GGA-PBE run on TaReMo2P4 in Pmm2, -1% biaxial strain in the (001) plane finished: mean atomic volume = 14.6 A^3/atom
r²SCAN run on SnTiPb2O6 in P4/mmm, tetragonal finished: computed direct band gap = 2.169 eV
GGA-PBE run on cubic indium nitride finished: mean atomic volume = 16.1 A^3/atom [measured: InN (P63mc): volume 15.39 Å³/atom (diffraction)]
GGA-PBEsol run on Ge5Sn in P2/m, monoclinic, +2.4% (001) biaxial strain finished: largest Ge–ligand distance in the first coordination shell = 2.645 Å, out-of-plane strain ε⊥ for the (001) orientation = -1.105 %
MACE-MPA-0 (machine-learned potential) run on CuGdCeO4 in Cmcm, orthorhombic finished: mean atomic volume = 13.2 A^3/atom
LDA+SOC run on TlPbI3 in Pm-3m (remark: doubtful: the gap is so narrow that the bands may be crossed or inverted) finished: computed direct band gap = 0.062 eV [measured: TlPbI3 (Cmcm): band gap 2.25 eV (single crystal)]
GGA-PBE run on ordered Ge0.5Si2.5N4 in Pm, monoclinic, [010] axis strained uniaxially by +1.5% finished: lowest zone-center optical phonon frequency (negative if imaginary) = 150.2 cm-1
PBEsol+D3 run on CuLu3S3Te2 in P-62m, hexagonal, +1.5% (10-10) biaxial strain finished: harmonic mean of the directional hole effective masses = 0.684 m_e
PET-OMat-S (machine-learned potential) run on ZnCoFe2 in P4/mmm, tetragonal finished: formation enthalpy = 0.00 eV/atom
GGA-PBEsol run on InSc2YN4 in I-4m2, tetragonal, [001] axis strained uniaxially by -3% finished: mean atomic volume = 12.2 A^3/atom
GGA-PBEsol run on cobalt monosilicide in P63/mmc, hexagonal finished: near-Fermi-level density of states (DOS, window half-width ≈ 0.2 eV) = 0.831 states/eV per atom, energy relative to the P213 phase = 781.8 meV atom⁻¹
PBE+D3(BJ) run on Ge3Si3N8 in Pm, +2.4% biaxial strain in the (100) plane, other dimensions held finished: effective mass of electrons = 0.35 m_e
MACE-MPA-0 (machine-learned potential) run on ScSn3Ge4 in Pm-3m finished: mean atomic volume = 23.7 A^3/atom
GGA-PBEsol run on Nb4P2O in P-6m2, at 2 GPa finished: near-Fermi-level density of states (DOS, window half-width ≈ 0.2 eV) = 0.469 states/eV per atom
GGA-PBEsol run on indium vanadate in I41/a, tetragonal (remark: without LO-TO splitting) finished: top zone-centre optical mode = 812 cm-1 [measured: InVO4 (Cmcm): highest zone-centre phonon 918 cm⁻¹ (Raman)]
MACE-MPA-0 (machine-learned potential) run on indium monosulfide in Pnnm, orthorhombic, +3.6% biaxial (100) strain at constant perpendicular cell length (remark: doubtful: it relaxed to a cell whose proportions differ from the given one's by over 8%) finished: E(ε) − E(0) = 20.08 meV atom⁻¹, average in-plane normal stress (+ tensile, − compressive) = 3.333 GPa
PBE+U run on Gd12Co6Sn in Im-3 finished: formation enthalpy = -0.22 eV/atom
r²SCAN run on Zn6WTi in P4/mmm, tetragonal finished: near-Fermi-level density of states (DOS, window half-width ≈ 0.2 eV) = 0.328 states/eV per atom
GGA-PBEsol run on ZrHf2Cr3N6 in Amm2, orthorhombic, sheared by +4.5% between the [010] and [100] axes finished: near-Fermi-level density of states (DOS, window half-width ≈ 0.4 eV) = 0.344 states/eV per atom, spin polarization P close to the Fermi level = 7.19 %, highest spin moment of any atom = 2.538 Bohr magnetons, E(ε) − E(0) = 8.796 meV atom⁻¹, τ = 6.201 GPa
GGA-PBEsol run on Si4GeC3 in P-43m, cubic, +3% (001) biaxial strain finished: E(ε) − E(0) = 18.99 meV atom⁻¹, average in-plane normal stress (+ tensile, − compressive) = 8.128 GPa
GGA-PBEsol run on cubic perovskite strontium ferrate(IV) in Pm-3m, cubic finished: near-Fermi-level density of states (DOS, window half-width ≈ 0.2 eV) = 0.225 states/eV per atom, spin polarization P close to the Fermi level = -29.44 %
GGA-PBE run on Fe2CoNiB4 in Pm, -0.5% biaxial strain in the (100) plane finished: near-Fermi-level density of states (DOS, window half-width ≈ 0.2 eV) = 0.452 states/eV per atom, spin polarization P close to the Fermi level = -56.14 %, highest spin moment of any atom = 0.885 Bohr magnetons
r2SCAN+rVV10 run on NiCoSi4 in P4/mmm, tetragonal, +2% (001) biaxial strain finished: mean atomic volume = 12.8 A^3/atom
WC run on CuAu-I-type PdMn finished: near-Fermi-level density of states (DOS, window half-width ≈ 0.4 eV) = 0.481 states/eV per atom, highest spin moment of any atom = 3.811 Bohr magnetons [measured: PdMn (CuAuI type, P4/mmm): ordered moment 4.4 μB (for Mn, 298 K, neutron diffraction)]
GGA-PBEsol run on titanium dioxide in P3121, trigonal finished: mean atomic volume = 19.7 A^3/atom [measured: TiO2 (P42/mnm): volume 10.39 Å³/atom (300 K, diffraction)]
revPBE run on PbSb2O6 in P-31m, at 4.5 GPa finished: computed energy band gap = 2.01 eV [measured: PbSb2O6 (P-31m): optical gap 3.54 eV (taking the edge as indirect, at an unstated temperature, by diffuse reflectance, on a powder)]
PBE+D3(BJ) run on tetradymite-type Sb2SeTe2 in R-3m, rhombohedral, -2% (0001) biaxial strain finished: mean atomic volume = 29.1 A^3/atom [measured: unstrained Sb2SeTe2 (R-3m): volume 30.32 Å³/atom (302 K, diffraction)]
PET-MAD-S 1.6 (machine-learned potential) run on AlTlAs2 in P4/mmm, tetragonal finished: lowest zone-center optical phonon frequency (negative if imaginary) = 32.57 cm-1
r²SCAN run on ScTaGe2Te2 in P4mm (remark: doubtful: it includes the strain energy of another functional's geometry) finished: formation enthalpy = -0.54 eV/atom
rVV10 run on WMoTe4 in P-6m2 finished: computed energy band gap = 0.73 eV
LDA run on Al2Ga2N3Sb in Pm, monoclinic finished: near-Fermi-level density of states (DOS, window half-width ≈ 0.2 eV) = 0.167 states/eV per atom
GLLB-SC run on PtHfS4 in P2/m, monoclinic finished: effective mass of electrons = 0.44 m_e